[rigid-ion Morse (force field)] SnSi3O8 in Fmm2 (remark: without LO-TO splitting): highest Γ-point phonon frequency = 1058 cm^-1
[r2SCAN] InSn3 in Fm-3m, +1.6% uniaxial strain along [111]: atomic volume = 27.1 Å^3/atom
[PBE+SOC] fcc nickel: DOS near EF (about ±0.2 eV) = 1.675 states/eV per atom, average electron speed at the Fermi level = 2.808 10⁵ m/s, largest local spin magnetic moment μ_spin = 0.688 μ_B [experimental value: ordered moment = 0.62 μB (for Ni, neutron scattering)]
[PBE] face-centered cubic cobalt: DOS near EF (about ±0.2 eV) = 1.191 states/eV per atom, average electron speed at the Fermi level = 3.698 10⁵ m/s, degree of spin polarisation around EF = -74.44 %, Voigt–Reuss–Hill shear modulus = 100.8 GPa, modulus of elasticity (Hill average) = 261.1 GPa, second-order elastic constant C11 = 290.4 GPa [experimental value: Young's modulus = 199.7 GPa (β (fcc), 298 K), C11 = 225 GPa (298 K); Co (P63/mmc): shear modulus = 75 GPa]
[WC] PdSn4 in Ccce, orthorhombic (remark: doubtful): DOS near EF (about ±0.2 eV) = 0.336 states/eV per atom
[PBEsol] MgAl3 in Cmmm, -1.5% biaxial strain in the (001) plane: a-axis lattice constant = 5.728 Å, b = 8.041 Å, c-axis lattice parameter = 2.993 Å, ρ = 2.536 g/cc, mean nearest-neighbor separation = 2.864 Å, minimum distance from Mg to its nearest neighbors = 2.864 Å
[PBE+U] Sr2NiSi2O7 in P-421m, tetragonal: net magnetization = 0.17 Bohr magnetons per atom
[r2SCAN] half-Heusler ScNiSb: Poisson's ratio from the Hill-averaged bulk and shear moduli = 0.231, longitudinal wave velocity of the polycrystalline aggregate = 5.612 km s⁻¹, polycrystalline transverse sound velocity = 3.320 km s⁻¹, Debye temperature from elastic wave velocities = 412.0 K
[PBE] InGaTeSe in P2/m, +1.6% uniaxial strain along [001], other dimensions held: DOS near EF (about ±0.4 eV) = 0.391 states/eV per atom, E(ε) − E(0) = 0.926 meV/atom, uniaxial stress σ (positive in tension) = 0.765 GPa
[PBEsol] Li4NH in I41/a, -2% biaxial strain in the (100) plane: static dielectric constant = 11.0
[PBEsol] ordered Mg0.5Zn0.5 in P63/mmc, hexagonal (remark: doubtful: it includes the strain energy of another functional's geometry): heat of formation = -0.06 eV atom⁻¹ [experimental value: MgZn (phase not stated): formation enthalpy = -17.6 kJ/mol, or -0.0912 eV/atom]
[PBE] Ni5Au2 in C2/m, monoclinic: atomic volume = 12.9 Å^3/atom